Fe2Pt2PdNi3 (space group P4mm), neutral Ni-on-Pt antisite, 32-atom cell by GAM → D(E) averaged from about 0.4 eV below to about 0.4 eV above E$_{F}$ 0.883 states/eV per atom, spin polarisation near the Fermi level -62.40 %, total spin magnetic moment of the cell 38.83 μ_B, maximum local spin moment 3.312 μ_B
Ag7 Pd2 (space group P$\bar{6}$2m, No. 189), neutral vacancy on the Ag sublattice (13-fold site), periodic cell with 27 atoms by GGA-PBEsol (remark: doubtful) → D(E) averaged from about 0.4 eV below to about 0.4 eV above E$_{F}$ 0.317 states/eV per atom
Mg2ZrTi, (110) film, about 8 Å thick, with Ag for the outermost Mg by r²SCAN → spin polarisation near the Fermi level 15.40 %, maximum local spin moment 0.996 μ_B
Y2Pt3AlSi4 (space group P-4m2) by GGA-PBEsol → D(E) averaged from about 0.4 eV below to about 0.4 eV above E$_{F}$ 0.287 states/eV per atom
C2 Hf1 N2 Ti3 (space group R$\bar{3}$m, No. 166), S on the N site, substituted fraction x = 1/8 by HISS → D(E) averaged from about 0.4 eV below to about 0.4 eV above E$_{F}$ 0.222 states/eV per atom
Al3 Ni1 Y1 (space group Pnma, No. 62) by rev-vdW-DF2 (remark: doubtful: it includes the strain energy of another functional's geometry) → formation energy from the elements -0.6 eV per atom [measured: formation enthalpy -299 kJ/mol (high-temperature direct synthesis calorimetry)]
Al1 Cu1 Ir1 Ru1 (space group P4mm, No. 99), (110)-oriented surface, thickness t = 8.1 Å by HISS+SOC → WF 4.9 eV
Ni3Cu7 (space group C2/m) by HSE (remark: doubtful: it includes the strain energy of another functional's geometry) → formation energy from the elements 0.1 eV per atom
Y3CuAg2Al3 (space group P-62m) by r²SCAN → volume 21 Å^3/atom
Sr4Pt2Cd6Al7Ga (space group I-42m) by GGA-PBEsol (remark: doubtful) → D(E) averaged from about 0.4 eV below to about 0.4 eV above E$_{F}$ 0.445 states/eV per atom
low-temperature chromium(III) iodide, nanosheet, 1-layer slab by rVV10 (remark: doubtful) → MAE (positive for easy axis) 0.143 meV per atom
β-LiSn, (001)-oriented surface, thickness t = 4.3 Å by r²SCAN → D(E) averaged from about 0.2 eV below to about 0.2 eV above E$_{F}$ 0.528 states/eV per atom
Na4InBr5 (space group I4/m), (100) surface, 4.8 Å film by r²SCAN → surface energy per unit area 0.2 J m-2
HfTi3N (space group Pmn21), neutral Hf interstitial, 30-atom cell by GGA-PBEsol → D(E) averaged from about 0.4 eV below to about 0.4 eV above E$_{F}$ 0.828 states/eV per atom
Co2Pd (space group P-62m), neutral Co-on-Pd antisite, 36-atom cell, Pd-rich by MACE-MPA-0 (machine-learned potential) → defect formation energy -0.3 eV
Mn1 S2 Se4 Ti2 (space group C2/m, No. 12) by rVV10 → calculated E$_{g}$ 0.0 eV